At the HSE06@PBE level, GeSi$_{13}$ (#8) (-3% (001) biaxial strain) shows a calculated smallest direct gap of 1.573 eV. According to DFT (r2SCAN), PbGeMoO$_{6}$ (#149) (remark: doubtful) has an electron effective mass of 1.01 m_e. According to optB86b-vdW, ZrTe (#225) has a density of states within about 0.2 eV of the Fermi level of 1.031 states/eV per atom and an energy relative to the Pnma structure of 391.5 meV/atom. According to hybrid DFT (HSE06), orthorhombic perovskite LaScO$_{3}$ (+1.5% axial strain in the [001] direction) has a calculated band gap of 5.81 eV. In experiments on unstrained LaScO3 (Pnma), the band gap is 6.0 eV (onset of optical conductivity). According to SevenNet-l3i5 (machine-learned potential), Cu$_{4}$NCl (#215) has a volume of 16.4 Å³/atom. According to HSE06@PBE, In$_{3}$Ga$_{2}$BN$_{6}$ (#156) has a calculated smallest direct gap of 1.103 eV. According to DFT-PBE, MgZn$_{5}$O$_{6}$ (#8) (-2.4% (001) biaxial strain) has a longest distance from Zn to its first shell of neighbours of 1.999 Å and a strain normal to the (001) plane of 2.205 %. At the DFT-PBE level, AlN (#225) (-1.5% (110) biaxial strain) shows a volume of 8.2 Å³/atom. As measured, unstrained AlN (P63mc) has a volume of 10.43 Å³/atom (diffraction). At the MACE-MPA-0 (machine-learned potential) level, NbVN$_{2}$ (#123) shows a volume of 9.9 Å³/atom. According to GFN1-xTB (tight binding), Co$_{3}$NiSi$_{4}$ (#146) (at 4 gigapascals) has a volume of 11.4 Å³/atom. According to PET-OMat-S (machine-learned potential), Hg$_{2}$SSe (#156) has a shear modulus (Hill average) of 14.71 GPa, a Young's modulus (Hill average) of 39.77 GPa, an elastic constant C11 of 64.26 GPa, an elastic constant C12 of 37.24 GPa, an elastic constant C13 of 30.49 GPa and an elastic constant C33 of 77.16 GPa. According to DFT-PBE, a 2D sheet of BiSb$_{3}$Se$_{4}$Te$_{2}$ has an ionization potential of 5.59 eV.